Calculated properties

According to WC, AlB2-type MgB2 (P6/mmm) (at 20 GPa) (remark: doubtful; without LO-TO splitting) has a highest zone-center phonon frequency of 748 cm⁻¹.
According to PBEsol, InAlN2 (P3m1) has a lowest optical phonon at the zone centre (negative if imaginary) of 142.6 cm⁻¹, a mean lattice thermal conductivity at 300 K of 87.78 W/(m K), a lattice thermal conductivity across the c axis at 300 K of 95.22 W/(m K), a lattice thermal conductivity along the c axis at 300 K of 72.90 W/(m K) and a mean lattice thermal conductivity at 300 K with a single isotope of each element of 88.69 W/(m K).
At the PBEsol level, titanium diphosphide (P6/mmm, hexagonal) shows a formation energy of -0.21 eV per atom.
At the SCAN level, Cu2O (Pn-3m) shows a mean electron effective mass of 0.93 electron masses. Measurements on it find an electron mass of 1 m_e.
At the WC level, NaSn (P4/mmm, tetragonal) (on the lattice of NaBi) shows a mean Fermi velocity of 9.755 10⁵ m/s.
At the PET-OMAD-S (machine-learned potential) level, full-Heusler HfNi2Sn (Fm-3m, cubic) shows a shear modulus (Hill average) of 51.61 GPa, a Young's modulus (Hill average) of 139.4 GPa, an elastic constant C11 of 194.6 GPa, an elastic constant C12 of 136.0 GPa, an elastic constant C44 of 75.38 GPa and a Poisson's ratio (Hill average) of 0.351.
At the PBEsol level, hexagonal close-packed zirconium (at 6 GPa) shows a volume of 21.2 Å³ per atom. Measurements on Zr (P63/mmc) at ambient pressure find a volume of 23.28 Å³/atom (diffraction).
At the PBEsol level, BGaP2 (P-4m2, tetragonal) shows a density of 3.828 g/cm³, a mean distance to the nearest neighbour of 2.102 Å, a lattice constant a of 3.470 Å, a lattice constant c of 5.131 Å and a mean distance from the B site to its 4 nearest neighbours of 2.040 Å.
According to HSEsol, rock-salt PbTe (Fm-3m) has a calculated band gap of 1.06 eV. Measurements on it find a band gap of 0.31 eV (cubic, 298 K).
According to r2SCAN, ordered Ge0.25Si0.75 (P3m1, trigonal) (-3% biaxial strain in the (0001) plane) has a volume of 19.6 Å³ per atom.
According to WC, AlB2-type scandium diboride (+1.5% shear strain between [11-20] and [1-100]) has a density of states within about 0.2 eV of the Fermi level of 0.307 states/eV per atom and a mean Fermi velocity of 6.027 10⁵ m/s.
According to revTPSS, GaAl2BN4 (I-42m) (-0.8% biaxial strain in the (100) plane) has a mean electron effective mass of 0.39 electron masses.
According to PBE0@PBE, NaCl-type lithium iodide (at 0.5 GPa) has a calculated band gap of 6.02 eV. In experiments on LiI (Fm-3m) at ambient pressure, the band gap is 6.0 eV.
At the CHGNet 0.3.0 (machine-learned potential) level, AlB2-type niobium diboride (P6/mmm, hexagonal) (-1% biaxial strain in the (11-20) plane) shows a lowest optical phonon at the zone centre (negative if imaginary) of 154.1 cm⁻¹.
At the PET-MAD-S 1.6 (machine-learned potential) level, TiRuAgCu (I-4m2) shows a bulk modulus of 158 GPa.
According to PBEsol+SOC, WNbC2 (P-6m2) has a density of states within about 0.2 eV of the Fermi level of 0.519 states/eV per atom and a mean Fermi velocity of 3.648 10⁵ m/s.